{"formula": "(001)-oriented orthorhombic Co2NiSi6 surface", "sg": "Immm", "case": "slab thickness = 5.6 Å", "xc": "WC", "density of states within about 0.2 eV of the Fermi energy [states/eV per atom]": 0.452}
{"formula": "MgHgZn2S4", "sg": "P3m1", "xc": "HSE06 hybrid DFT", "theoretical largest Eg near the Fermi energy [eV]": 1.951, "theoretical E_gap (HOMO-LUMO) [eV]": 1.951}
{"formula": "InAlSbBi", "sg": "R3m", "case": "(11-20) surface, 6.9 Å film", "xc": "HSE06 hybrid DFT", "ionization energy [eV]": 4.84}
{"formula": "(010)-oriented monoclinic Al2AsN surface", "sg": "Cm", "case": "slab thickness = 8.9 Å", "xc": "DFT (PBEsol)", "CBM depth below vacuum [eV]": 3.94}
{"formula": "Pd4Ni2Ge3", "sg": "Amm2", "xc": "PET-OMat-S (machine-learned potential)", "incompressibility [GPa]": 157}
{"formula": "rhombohedral In3GaSbP3", "sg": "R3m", "xc": "PET-MAD-S 1.6 (machine-learned potential)", "polycrystalline longitudinal elastic wave velocity vl [km s⁻¹]": 4.524, "polycrystalline transverse sound velocity [km s⁻¹]": 2.482, "Debye temperature derived from elastic moduli [K]": 276.8}
{"formula": "rhombohedral Zr4WC5", "sg": "R-3m", "case": "neutral missing Zr atom (VZr) (site 2 of 2), vs. pure elements, 30 atoms/cell", "xc": "r2SCAN meta-GGA", "defect formation energy [eV]": 9.40}
{"formula": "(11-20)-oriented trigonal ordered Cd0.5Hg0.5Te surface", "sg": "P3m1", "case": "slab thickness = 9.2 Å", "xc": "rSCAN", "remark": "doubtful: it includes the strain energy of another functional's geometry", "γ_surf [J/m²]": 0.17}
{"formula": "orthorhombic Ta2NbN3", "sg": "Pmc21", "case": "neutral H in an interstitial position (H_{i}), vs. pure elements, 24 atoms/cell", "xc": "DFT (PBE)", "defect formation energy [eV]": 0.85}
{"formula": "(001)-oriented alpha-Fe surface", "case": "slab thickness = 9.8 Å", "xc": "PET-OMat-S (machine-learned potential)", "γ_surf [J/m²]": 2.67, "observed": "Fe (Im-3m): mean surface energy 2.1 J/m² (generally measured just below the melting point)"}
{"formula": "M'-type LuTaO4", "xc": "MACE-MPA-0 (machine-learned potential)", "volume [Å³ per atom]": 12.6, "observed": "volume 11.92 Å³/atom (diffraction)"}
{"formula": "ThGeO4", "sg": "I41/amd", "xc": "MACE-MPA-0 (machine-learned potential)", "elastic stiffness c44 [GPa]": 50.06, "ν_VRH": 0.337, "polycrystalline longitudinal elastic wave velocity vl [km s⁻¹]": 5.638, "polycrystalline transverse sound velocity [km s⁻¹]": 2.798, "Debye temperature derived from elastic moduli [K]": 382.1}
{"formula": "monoclinic ZrSnSe4", "sg": "P2/m", "case": "two-dimensional structure, 1-layer slab", "xc": "r2SCAN+D3(BJ)+SOC", "remark": "doubtful: it includes the strain energy of another functional's geometry", "formation energy [eV atom⁻¹]": -0.86}
{"formula": "ferroelectric LiNbO3", "sg": "R3c", "xc": "r2SCAN meta-GGA", "relative permittivity εr (electronic contribution, averaged over directions)": 4.900, "isotropically averaged refractive index n(λ → ∞)": 2.213, "birefringence n∥ − n⊥ relative to the optic axis": -0.058, "observed": "electronic permittivity 4.5 (single crystal, at 1060 nm, square of refractive index at 1.06 um), refractive index 2.3 (at 515 nm), size of the birefringence 0.09 (single crystal, at 589 nm)"}
{"formula": "cubic LiAg3I4", "sg": "P-43m", "xc": "DFT (PBEsol)", "theoretical energy gap [eV]": 1.80}
{"formula": "HfTeS2", "case": "Cl substituting for Te in a sheet, 12.5% Cl", "xc": "DFT-LDA", "remark": "doubtful", "E_vac − EF [eV]": 5.29}
{"formula": "orthorhombic Sr5CdO6", "sg": "Pmmm", "case": "neutral missing Sr atom (VSr) (site 3 of 3), 24-atom simulation cell", "xc": "DFT (PBE)", "theoretical largest Eg near the Fermi energy [eV]": 2.252, "theoretical E_gap (HOMO-LUMO) [eV]": 0.000}
{"formula": "trigonal GeSSe", "sg": "P3m1", "case": "two-dimensional structure, thickness of 2 layers", "xc": "r2SCAN+D3(BJ)", "cleavage energy [J/m²]": 0.33}
{"formula": "monoclinic TiNbSi4", "sg": "C2", "xc": "DFT (PBEsol)", "cell parameter a [angstrom]": 3.525, "b lattice parameter [angstrom]": 13.60, "cell length c [angstrom]": 3.574}
{"formula": "Cd2Hg3SeTe4", "sg": "Imm2", "xc": "MACE-MPA-0 (machine-learned potential)", "volume [Å³ per atom]": 35.8}
{"formula": "BiSb3S4Te2", "case": "two-dimensional structure", "xc": "DFT (PBEsol)", "remark": "doubtful", "ionization energy [eV]": 6.00}
{"formula": "rhombohedral Al3V3N8", "sg": "R3", "case": "substitutional C impurity at the N site (C_{N}) (next to 3 Al), 12.5% C substitution", "xc": "DFT (PBEsol)", "total spin moment per cell [Bohr magnetons]": 0.978, "max. atomic spin moment ms [Bohr magnetons]": 0.191}
{"formula": "HfSSe", "case": "neutral S-on-Se antisite in a sheet, 36-atom cell, from the pure elements", "xc": "DFT (PBEsol)", "defect formation energy [eV]": -0.44}
{"formula": "shandite Co3InSnS2", "case": "substitutional Bi impurity at the Sn site (BiSn), sublattice concentration 1/4", "xc": "SevenNet-0 (machine-learned potential)", "energy of substitution [eV]": 0.63}